DFT results

PBEsol+D3 run on ordered Zn0.5Cd0.5Sn2O3 in Cm, No. 8 finished: theoretical minimum direct energy gap = 1.371 eV
DFT (LDA) run on ScCu2GaO4 in P-3m1, No. 164 finished: theoretical minimum direct energy gap = 1.804 eV
GW (G0W0 from PBE) run on NbCoPb in F-43m finished: theoretical minimum direct energy gap = 1.500 eV
DFT-PBEsol run on GeSi3O8 in P-4, +1% uniaxial strain along [100] finished: theoretical minimum direct energy gap = 5.137 eV
HSE03 run on LaSi2TaO8 in I-4m2, No. 119 finished: theoretical minimum direct energy gap = 4.561 eV
HSE06@PBE run on Sn2ZnO3 in C2/m, No. 12 finished: theoretical minimum direct energy gap = 2.407 eV
LDA (VWN) run on BN, nanosheet finished: theoretical minimum direct energy gap = 4.564 eV
DFT-PBEsol run on Ga5AlAs6 in P3m1, No. 156 finished: theoretical minimum direct energy gap = 0.536 eV
DFT-PBEsol run on rock-salt CsF in Fm-3m, at 3 GPa finished: theoretical minimum direct energy gap = 5.442 eV
DFT-HSE06 run on Ca2TiSnO6 in P4mm, No. 99 finished: theoretical minimum direct energy gap = 4.238 eV
GW (G0W0 from PBE) run on cubic GaP finished: theoretical minimum direct energy gap = 2.314 eV [observed: smallest direct gap = 2.8 eV (zincblende, 0 K)]
DFT-PBE run on Pb2HfSnO6 in P4/mmm, No. 123 finished: theoretical minimum direct energy gap = 2.526 eV
GFN1-xTB (tight binding) run on W2Mo2S5Se3, sheet, +1.2% uniaxial strain in its plane, at right angles to a shortest lattice vector finished: theoretical minimum direct energy gap = 1.661 eV
HSE06@PBE run on LuNbO4 in P2_1, No. 4 finished: theoretical minimum direct energy gap = 5.053 eV
HSE06@PBE run on SrGaAlTe4 in I222, No. 23 (remark: doubtful) finished: theoretical minimum direct energy gap = 1.594 eV
GW (G0W0 from PBE) run on Li3As in P6_3/mmc, No. 194 finished: theoretical minimum direct energy gap = 2.537 eV
SCAN run on BaPbTi2O6 in Amm2, No. 38, in the BaPbZr2O6 lattice finished: theoretical minimum direct energy gap = 3.220 eV
DFT-PBEsol run on monoclinic Sc2O3, uniaxial strain ε = +4.5% along [001] finished: theoretical minimum direct energy gap = 3.664 eV [observed: unstrained Sc2O3 (Ia-3): band gap = 6.0 eV (approximate)]
DFT-HSE06 run on CsSnClI2 in Pmmm, No. 47, uniaxial strain ε = -1.5% along [010] finished: theoretical minimum direct energy gap = 2.404 eV
PBE+D3(BJ) run on Ga3AlN4 in P3m1, +3% biaxial strain in the (0001) plane finished: theoretical minimum direct energy gap = 2.029 eV [observed: Ga3AlN4 (alloy, P63mc): band gap = 3.95 eV (film, 106 nm, 300 K, spectroscopic ellipsometry)]
HSE06@PBE run on Cs2BaPbBr6 in P4/mmm, No. 123, in the Cs2BaPbI6 lattice finished: theoretical minimum direct energy gap = 3.342 eV
DFT-r2SCAN run on GeTi3O8 in C2/m, No. 12 finished: theoretical minimum direct energy gap = 1.855 eV
PBE0@PBE run on ordered In0.5Ga0.5N in Cm, No. 8, shear strain of +5.4% between the [100] and [010] directions finished: theoretical minimum direct energy gap = 1.995 eV [observed: In0.5Ga0.5N (alloy, wurtzite, P63mc): band gap = 1.75 eV (film, 295 K, optical absorption)]
DFT-PBE run on 6H-SiC in P63mc, started as P63mc finished: theoretical minimum direct energy gap = 3.121 eV [observed: SiC (cubic, F-43m): smallest direct gap = 6.0 eV (300 K)]